Q: What does rVV10 give for monoclinic Sn4H8N2S2 (C2/c, No. 15)?
A: The average volume per atom is 16 Å³ per atom.

Task: estimate the r2SCAN result for WSiO4 (I41md) (Imm2 order).
Answer: average volume per atom 9 Å³ per atom

Q: What does MEAM (force field) give for Co3Ni (R-3m) (+3% biaxial strain in the (0001) plane)?
A: The average volume per atom is 11 Å³ per atom.

Q: What does r2SCAN give for tetragonal TaIrGe (P-42m, No. 111)?
A: The average volume per atom is 18 Å³ per atom.

Task: estimate the HSE06 result for spinel zinc gallium oxide (Fd-3m, No. 227) (-0.8% uniaxial strain along [001]).
Answer: average volume per atom 10 Å³ per atom

Task: estimate the r2SCAN result for orthorhombic Ti2AuAg (Pmma, No. 51).
Answer: average volume per atom 17 Å³ per atom

Task: estimate the PBEsol result for Au3NO3Se (R3c).
Answer: average volume per atom 15 Å³ per atom

Task: estimate the PBEsol result for CrSn2 (P6222) (+0.75% biaxial strain in the (0001) plane).
Answer: average volume per atom 20 Å³ per atom
Measurements on unstrained CrSn2 (Fddd) find a volume of 19.60 Å³/atom (diffraction).

Q: What does r2SCAN give for tetragonal Ta4Rh (I4/m, No. 87)?
A: The average volume per atom is 17 Å³ per atom.

Q: What does rVV10 give for TcF6 (R-3)?
A: The average volume per atom is 14 Å³ per atom.

Task: estimate the PBEsol result for tetragonal NbVS5 (P4/nmm, No. 129).
Answer: average volume per atom 23 Å³ per atom

Task: estimate the r2SCAN result for orthorhombic BaPbSn2O6 (Pmm2, No. 25).
Answer: average volume per atom 14 Å³ per atom

Q: What does HSE06 give for rhombohedral ordered Rb0.5K0.5ClF6 (R-3, No. 148) (+2% biaxial strain in the (11-20) plane)?
A: The average volume per atom is 16 Å³ per atom.

Task: estimate the PET-OMat-S (machine-learned potential) result for Mn6ZnSnN2 (P4/mmm) (+3% uniaxial strain along [100]).
Answer: average volume per atom 12 Å³ per atom

Q: What does HSE06 give for Pb4CdTe5 (C2/m)?
A: The average volume per atom is 33 Å³ per atom.

Q: What does r2SCAN+D4 give for tetragonal RbMg4Sb3 (P4/mmm, No. 123) (-1% uniaxial strain along [001])?
A: The average volume per atom is 31 Å³ per atom.